Task: estimate the SevenNet-0+D3(BJ) (machine-learned potential) result for hexagonal cadmium selenide (+1.5% equibiaxial strain in (0001), other strain components zero).
Answer: strain energy per atom 4.389 meV per atom and average in-plane normal stress (+ tensile, − compressive) 1.568 GPa

Experimentally, ScAlO3 (perovskite, Pnma) has a density of 4.28 g/cm³.
Task: estimate the r²SCAN result for ScAlO3 in R3c.
Answer: ρ 4.076 g/cm^3, mean distance to the closest neighbouring atom 1.912 Å, cell length a 5.076 Å, cell length c 13.14 Å and mean distance d$_{avg}$ of the 6 nearest atoms from the Sc site 2.135 Å

Q: What does PET-OMat-S (machine-learned potential) give for AsGa$_3$PSb in P3m1?
A: The stiffness matrix element C44 is 31.09 GPa, the ν$_H$ is 0.245, the Vickers hardness (empirical model) is 5.103 GPa, the longitudinal wave velocity of the polycrystalline aggregate is 4.532 km/s, the transverse wave speed c$_T$ in a polycrystalline solid is 2.634 km/s and the θ$_D$ from elastic constants is 298.3 K.

Measurements on InAs (F-43m) find a Poisson's ratio of 0.282 (isotropic average of measured elastic constants), a Knoop hardness of 381 kgf/mm² (300 K), a longitudinal speed of sound of 4.2 km/s and a transverse speed of sound of 2.35 km/s. Measurements on InAs (sphalerite, F-43m) find a Debye temperature of 249 K.
Task: estimate the GFN1-xTB (tight binding) result for wurtzite indium arsenide in P6$_3$mc.
Answer: stiffness matrix element C44 11.16 GPa, ν$_H$ 0.375, Vickers hardness (empirical model) 2.191 GPa, longitudinal wave velocity of the polycrystalline aggregate 3.598 km/s, transverse wave speed c$_T$ in a polycrystalline solid 1.609 km/s and θ$_D$ from elastic constants 177.7 K

In experiments on HfN (Fm-3m), the volume is 11.53 Å³/atom (diffraction).
Q: What does BLYP give for delta-hafnium nitride?
A: The volume per atom is 12.1 Å^3/atom.

Task: estimate the PBE result for CN$_5$Ta$_2$Zr$_4$ in P3m1.
Answer: density of states within about 0.4 eV of the Fermi energy 0.448 states/eV per atom

Task: estimate the PBE result for CdTe$_2$Zn in P-4m2.
Answer: computed E$_g$ 0.68 eV

Task: estimate the PBEsol result for N$_2$OSiSn in Cc.
Answer: mean distance d$_{avg}$ of the 4 nearest atoms from the Sn site 2.012 Å

Experimentally, SSeW (alloy, P63/mmc) has an optical gap of 1.77 eV (1 layer, micro-photoluminescence peak).
Task: estimate the PBE0@PBE result for SSeW in P-6m2 (+4.5% equibiaxial strain in (0001), other strain components zero).
Answer: computed smallest valence-to-conduction band gap at the same k-point 2.063 eV

Measurements on MgO4Zn3 (alloy, P63mc) find a band gap of 3.83 eV (film, optical absorption).
Q: What does GW (G₀W₀@PBEsol) give for MgO$_4$Zn$_3$ in P3m1 ((0001) plane strained biaxially by -1%)?
A: The computed smallest valence-to-conduction band gap at the same k-point is 2.539 eV.

Task: estimate the r²SCAN+rVV10 result for SSeSn$_2$ in Pmn2$_1$.
Answer: lowest zone-centre optic mode frequency (negative when imaginary) 37.87 1/cm

Measurements on HfNiSn (F-43m) find a volume of 18.77 Å³/atom (diffraction).
Q: What does PET-MAD-S 1.6 (machine-learned potential) give for half-Heusler HfNiSn in F-43m?
A: The volume per atom is 18.6 Å^3/atom.